Simulation summary

* Cs2RbLaF6 in Fm-3m, No. 225: r2SCAN V/N 24.6 Å³/atom
* Mg3Y2CuAu in C2, No. 5, Amm2 order: PBEsol V/N 22.7 Å³/atom
* Zr2PdNiSi4 in Pm, No. 6: PBEsol V/N 15.4 Å³/atom
* HfNb2Pd15Si3 in Cmmm, -1.6% uniaxial strain along [010]: PET-OMAD-S (machine-learned potential) V/N 15.0 Å³/atom
* L10 AuCu in P4/mmm, -4.5% biaxial strain in the (100) plane: r2SCAN+SOC V/N 14.3 Å³/atom [lab value: unstrained AuCu (P4/mmm): volume 14.39 Å³/atom (diffraction)]
* MnCoF6 in R-3, No. 148: PBEsol (remark: not the ground state) V/N 12.1 Å³/atom
* NpN2 in Fm-3m: rMS-RPBEl V/N 11.7 Å³/atom [lab value: volume 12.57 Å³/atom (298 K, diffraction)]
* Y2IrZn in P4/mmm, No. 123: AM05 V/N 20.6 Å³/atom
* Hg5ZnS4TeSe in Pm, No. 6, at 1 GPa: PET-MAD-S 1.6 (machine-learned potential) V/N 26.4 Å³/atom
* Mn6Pd5Ni in Immm, No. 71: PET-OMat-S (machine-learned potential) (remark: not the ground state) V/N 14.7 Å³/atom
* beta-PdCu: r2SCAN V/N 13.3 Å³/atom [lab value: volume 13.34 Å³/atom (diffraction)]
* C10H8Cl2F2N2Pt in P-1, No. 2, at 0.5 GPa: rVV10 V/N 11.2 Å³/atom [lab value: C10H8Cl2F2N2Pt (P-1) at ambient pressure: volume 11.95 Å³/atom (150 K, diffraction)]
* ZrRuSi in P-62m, +3% uniaxial strain along [11-20]: r2SCAN V/N 16.1 Å³/atom [lab value: unstrained ZrRuSi (P-62m): volume 15.78 Å³/atom (diffraction)]
* Fe2Pt5Ni3 in C2/m, No. 12, +1% uniaxial strain along [010]: EAM (force field) V/N 12.7 Å³/atom
* Ti2V2C3 in R3m, No. 160, at 6 GPa: r2SCAN V/N 10.4 Å³/atom
* ScAuPd4 in F-43m, No. 216: PET-OMat-S (machine-learned potential) V/N 17.0 Å³/atom
* HfZr5C6 in C2/m: r2SCAN V/N 13.0 Å³/atom
* RuCu3Al3 in R3m, No. 160, +2% uniaxial strain along [11-20]: r2SCAN V/N 13.4 Å³/atom
* Hf2CrSi2 in C2/m, no spin: r2SCAN V/N 15.9 Å³/atom
* BaSrTi2O6 (BST50) in R3m, No. 160: BEEF-vdW V/N 13.0 Å³/atom
* Ni3Tl2Se2 in R-3m: rev-vdW-DF2 V/N 18.3 Å³/atom
* chalcopyrite silver indium diselenide: LDA V/N 27.2 Å³/atom [lab value: volume 27.00 Å³/atom (diffraction)]
* LaCoGe6 in P4/mmm: BEEF-vdW V/N 20.1 Å³/atom
* FePd8Cu2 in C2/m, No. 12, +1% biaxial strain in the (001) plane: EAM (force field) V/N 14.1 Å³/atom
* AuSb3O6 in P2/m, No. 10, at 10 GPa: PBEsol V/N 13.2 Å³/atom
* LiFeBr2I2 in C2: MACE-MPA-0 (machine-learned potential) (remark: doubtful: it relaxed to a cell whose proportions differ from the given one's by over 8%) V/N 38.0 Å³/atom
* Ga2BNP2 in Cm, No. 8: PBEsol V/N 14.0 Å³/atom
* HfZrMoTiO8 in P222, No. 16, -0.8% uniaxial strain along [010]: r2SCAN+D3(BJ) V/N 10.5 Å³/atom
* CaLaGdCu6 in P6/mmm: PBEsol V/N 18.8 Å³/atom
* V5S4 in I4/m, No. 87, +1% uniaxial strain along [001]: PBEsol V/N 13.7 Å³/atom [lab value: unstrained V5S4 (I4/m): volume 14.47 Å³/atom (diffraction)]
* Ni2Ti3Cu3Al2 in Pm: MACE-MPA-0 (machine-learned potential) V/N 13.8 Å³/atom
* Ag7Cu in P4/mmm, No. 123: EAM (force field) V/N 16.4 Å³/atom